Bi2 Cs1 Na1 O12 Ti4 (Amm2, No. 38), -1.5% biaxial strain in the (001) plane
functional: PBEsol
electron effective mass: 0.52 m_e

Ga2 In3 P5 (I-4m2, No. 119)
functional: PBEsol
hole mass (harmonic mean over directions): 0.151 m_e

Pb3 Pd2 Zr1 (Fmm2, No. 42)
functional: HSE06
lowest optical phonon at the zone centre (negative if imaginary): 47.12 cm⁻¹

La1 N4 Na2 Re1 (I-4, No. 82)
functional: mBJ
electron effective mass: 1.31 m_e

calcium silicon nitride (CaSiN$_{2}$) (I-42d, No. 122)
functional: SCAN+rVV10
volume: 11.9 Å³/atom
experiment: CaSiN2 (Pbca): volume = 12.11 Å³/atom (150 K, diffraction)

H6 K2 Li1 Mn1 (P-3m1, No. 164)
functional: HSE06
largest spin moment on one atom: 1.736 μB

B3 Cs1 S5 (P1, No. 1), +3% uniaxial strain along [100], other dimensions held
functional: PBEsol
electron effective mass: 1.14 m_e

Li3Ba2SrAsSb2 (Amm2)
functional: LDA
electron effective mass: 0.30 m_e

wurtzite indium antimonide, +1.2% uniaxial strain along [0001]
functional: PBEsol
energy relative to the unstrained cell: 1.146 meV/atom
uniaxial stress, positive in tension: 0.903 GPa

Cd1 Pb4 S5 (R-3m, No. 166)
functional: HSE06
formation energy: -0.55 eV/atom

Mg1 S1 Se4 Zn4 (I-4m2, No. 119), on the lattice of CdZn4SSe4
functional: PET-OMat-S (machine-learned potential)
shear modulus (Hill average): 25.04 GPa
Young's modulus (Hill average): 64.40 GPa
elastic constant C11: 90.47 GPa
elastic constant C12: 20.10 GPa
elastic constant C13: 39.07 GPa
elastic constant C33: 73.65 GPa

Cd2 Hg2 Mg1 S5 (C2/m, No. 12)
functional: PET-OMAD-S (machine-learned potential)
lowest optical phonon at the zone centre (negative if imaginary): -102.9 cm⁻¹

C1 Fe2 Ru1 Zn1 (P4/mmm, No. 123)
functional: mBEEF
volume: 11.5 Å³/atom

As4 Ga1 In5 Sb2 (P3m1, No. 156)
functional: LDA
remark: doubtful: it includes the strain energy of another functional's geometry
formation energy: -0.13 eV/atom

Cu2 K1 P2 Rb3 (Pm, No. 6)
functional: DD-PBE0
computed band gap: 2.03 eV

Ni2SiO4 (Fd-3m), +2% biaxial strain in the (001) plane
functional: r²SCAN
remark: doubtful
electron effective mass: 1.40 m_e